{"formula": "WMoO6", "sg": "P4/nmm", "case": "at 5 GPa", "xc": "PET-MAD-S 1.6 (machine-learned potential)", "volume [Å³ per atom]": 13.5}
{"formula": "NiAs-type TiS", "case": "-1.5% uniaxial strain along [11-20]", "xc": "LAK", "volume [Å³ per atom]": 15.2, "measured": "unstrained TiS (P63/mmc): volume = 15.18 Å³/atom (diffraction)"}
{"formula": "AgSrAs", "sg": "P4₂/mmc", "xc": "PBEsol", "ρ [g/cc]": 4.848, "mean nearest-neighbor separation [Å]": 2.646, "unit-cell edge length a [Å]": 4.809, "lattice constant c [Å]": 8.009, "average distance from the Sr site to its 4 nearest neighbors [Å]": 3.129}
{"formula": "Cd₃BeS₃Se", "sg": "R3m", "case": "+3% shear strain between [1-100] and [11-20]", "xc": "PBEsol", "energy difference ΔE with respect to the unstrained lattice [meV per atom]": 1.655, "shear stress [GPa]": 0.786}
{"formula": "Ga₄PAsSb₂", "sg": "R3m", "xc": "PET-OMAD-S (machine-learned potential)", "Voigt–Reuss–Hill shear modulus [GPa]": 30.13, "VRH-averaged elastic modulus E [GPa]": 76.87, "elastic modulus C11 [GPa]": 100.8, "elastic modulus C12 [GPa]": 36.82, "elastic modulus C13 [GPa]": 31.37, "elastic modulus C33 [GPa]": 113.8}
{"formula": "SiSe₂", "sg": "I4̄2d", "xc": "HSE06@PBE", "calculated band gap [eV]": 3.37, "measured": "SiSe2 (phase not stated): band gap = 2.4 eV"}
{"formula": "LaAlO3", "sg": "I4/mcm", "case": "+1.5% shear strain between [110] and [001]", "xc": "r²SCAN", "calculated minimum direct energy gap [eV]": 4.262, "measured": "unstrained LaAlO3 (R-3c): band gap = 5.6 eV (single crystal, optical measurement)"}
{"formula": "TaW₂MoN₄", "sg": "P3̄m1", "xc": "r²SCAN", "mean density of states in a window of roughly ±0.2 eV centred on E_F [states/eV per atom]": 0.412}